tetragonal InAlP2 [P-4m2, #115], +2% isotropic strain within the (001) plane | GW (G0W0 from r²SCAN) | calculated band gap: 2.45 eV [lab value: Al0.5In0.5P (alloy, F-43m): smallest direct gap 2.69 eV (film, 5 K)]
HgNi [Pm-3m], -1.5% biaxial strain in the (001) plane | HISS | calculated band gap: 0.00 eV
InAl4PAs4 [R3m] | LDA+SOC | calculated band gap: 0.67 eV
monoclinic Ti2RuSi2 [C2/m, #12] | PBEsol | calculated band gap: 0.00 eV